Al₃PN₂ (space group #156) | GGA-PBEsol | c33 307.8 GPa | c44 46.66 GPa | Voigt-Reuss-Hill Poisson ratio ν_VRH 0.313 | Vickers hardness HV from an empirical formula 8.280 GPa | longitudinal sound velocity vl (polycrystalline) 8.284 km s⁻¹ | transverse elastic wave velocity in the polycrystal 4.319 km s⁻¹
NaAgCl₂ (space group #123) | PET-OMAD-S (machine-learned potential) | incompressibility 42 GPa
graphite (C) (space group #194) | r2SCAN+rVV10 | V/N 8.7 Å3/atom; vs experiment: volume 8.82 Å³/atom (diffraction)
NbSiC (space group P4/nmm) | PET-MAD-S 1.6 (machine-learned potential) | G_VRH 62.15 GPa | Young's modulus (Voigt–Reuss–Hill average) 168.8 GPa | c11 314.5 GPa | c12 169.8 GPa | c13 112.2 GPa | c33 362.1 GPa
LiCdP (space group #216), with the lattice vectors of LiZnP | WC | calculated lowest direct band-gap energy E_dir 1.246 eV; vs experiment: unstrained LiCdP (half-Heusler, F-43m): band gap 1.3 eV
Ca₄S₃O (space group #221) | PET-OMAD-S (machine-learned potential) | G_VRH 45.77 GPa | Young's modulus (Voigt–Reuss–Hill average) 111.8 GPa | max. Γ phonon freq. (computed cell) 299.5 cm^-1 | Voigt-Reuss-Hill Poisson ratio ν_VRH 0.221 | longitudinal sound velocity vl (polycrystalline) 6.797 km s⁻¹ | transverse elastic wave velocity in the polycrystal 4.069 km s⁻¹
diamond cubic Si (space group #227) | GGA-PBEsol | G_VRH 61.62 GPa | Young's modulus (Voigt–Reuss–Hill average) 151.7 GPa | c11 156.7 GPa | c12 62.41 GPa | c44 73.70 GPa; vs experiment: shear modulus 68.1 GPa (isotropic-solid value), Young's modulus 160 GPa (300 K, nominal value), C11 166 GPa (diamond, single crystal, pure), C12 63.9 GPa (cubic, single crystal, 298 K), C44 79 GPa (diamond, single crystal, 298 K, p-type, 160 ohm cm, Debye-Sears effect)
LuAuGe (space group #186) | GGA-PBEsol | unit-cell edge length a 4.382 Å | unit-cell edge length c 7.020 Å | D_calc 12.65 g/cc | average nearest-neighbour interatomic distance 2.707 Å | shortest bond length from Lu to its first coordination sphere 2.900 Å | longest Lu bond length in the first coordination shell 3.510 Å; vs experiment: a = 4.377, c = 7.117 Å (single crystal, 295 K, single-crystal X-ray diffraction)
antifluorite Mg2Ge (space group Fm-3m), at 4.5 GPa | DFT-LDA | calculated band-gap energy 0.37 eV; vs experiment: Mg2Ge (Fm-3m) at ambient pressure: band gap 0.74 eV (extrapolated to 0 K)
HfSiC2 (space group R3m), on the lattice of TiSiC2 | r²SCAN | mh* (harmonic average over directions) 1.063 m₀
wurtzite GeC, (0001)-plane biaxial strain: -1% | B3LYP | calculated lowest direct band-gap energy E_dir 5.084 eV
cubic BAs (space group #216), (001)-plane biaxial strain: +2.25% | PET-OMAD-S (machine-learned potential) | V/N 14.0 Å3/atom; vs experiment: unstrained BAs (F-43m): volume 13.63 Å³/atom (diffraction)
PbSb2O6-type SrSb2O6 (space group P-31m) | GGA-PBEsol | incompressibility 98 GPa
NiSi2 (space group Fm-3m) | GGA-PBEsol | N(E) within ~0.2 eV of EF 0.293 states/eV per atom | average vF 6.608 10⁵ m/s | direction-averaged Drude plasma frequency 5.492 eV | direction-averaged resistivity scaling figure of merit (ρ0λ) 13.05 10⁻¹⁶ Ω m²; vs experiment: plasma energy 4.6 eV
BaLi (space group #221) | r²SCAN (remark: doubtful: it includes the strain energy of another functional's geometry) | alloy formation energy referenced to the Im3̄m phases of barium and lithium 20.44 meV atom⁻¹
AgCuAl (space group #156) | GGA-PBEsol | incompressibility 121 GPa
ZnGeN₂ (space group #166) | GGA-PBEsol | lowest zone-center optical phonon frequency (negative if imaginary) 92.23 cm^-1
MgCu₂Ge (space group #225) | PET-OMat-S (machine-learned potential) (remark: doubtful: the cell is unstable against strain in DFT) | c11 70.96 GPa | c12 91.19 GPa | c44 24.86 GPa
2H-SiC (space group #186) | GFN1-xTB (tight binding) | V/N 11.3 Å3/atom; vs experiment: volume 10.34 Å³/atom (diffraction)
TiNiGe half-Heusler, under 6 GPa | AM05 | CBM effective mass 0.90 m₀
perovskite KMgF₃, under 3 GPa | GGA-PBEsol | unit-cell edge length a 3.936 Å | D_calc 3.280 g/cc | average nearest-neighbour interatomic distance 2.131 Å | shortest bond length from K to its first coordination sphere 2.783 Å | longest K bond length in the first coordination shell 2.783 Å | ΔV/V -3.640 %; vs experiment: KMgF3 (parascandolaite, Pm-3m) at ambient pressure: a = 4.003 Å; KMgF3 (perovskite, Pm-3m) at ambient pressure: density 3.15 g/cm³ (single crystal, 293 K, bulk density)
Hf2ZrC2N (space group P-3m1), on the lattice of Hf2TaC2N | r²SCAN | calculated band-gap energy 0.00 eV
NbIr (space group P4/mmm) | GGA-PBEsol | V/N 15.5 Å3/atom; vs experiment: volume 15.67 Å³/atom (diffraction)
B4 ZnO | DFT-LDA | mh* (harmonic average over directions) 0.509 m₀; vs experiment: hole mass 0.59 m_e (wurtzite, single value)